When MoPt2-type CrNi2 (space group Immm) is calculated with r2SCAN (remark: without LO-TO splitting), the highest optical phonon frequency at Γ is 289 cm-1.

When Cs2WO4 (space group I-42m, no. 121) is calculated with MACE-MPA-0 (machine-learned potential), the average volume per atom is 33.6 Å³ per atom.

When Ba3In2O6 (space group I4/mmm, no. 139) (+1% biaxial strain in the (110) plane) is calculated with PBEsol (remark: without LO-TO splitting), the highest optical phonon frequency at Γ is 548 cm-1.

When KSeO2Br (space group P21/m, no. 11) is calculated with SevenNet-0 (machine-learned potential) (remark: without LO-TO splitting), the highest optical phonon frequency at Γ is 828 cm-1.

We ran HSE06 on ordered SnSe0.5S1.5 (space group R-3m, no. 166) and found that its computed bandgap energy is 1.58 eV.

We ran PET-OMat-S (machine-learned potential) on Ir6Zn3Zr2Al (space group Immm, no. 71) and found that its bulk modulus is 201 GPa.

We ran r2SCAN on B5PAsSb3 (space group R3m) (remark: without LO-TO splitting) and found that its highest optical phonon frequency at Γ is 752 cm-1.

When half-Heusler LiZnN (-0.5% uniaxial strain along [111]) is calculated with SCAN, the computed bandgap energy is 1.02 eV. Experimentally, unstrained LiZnN (F-43m) has a band gap of 1.98 eV (photoacoustic spectroscopy).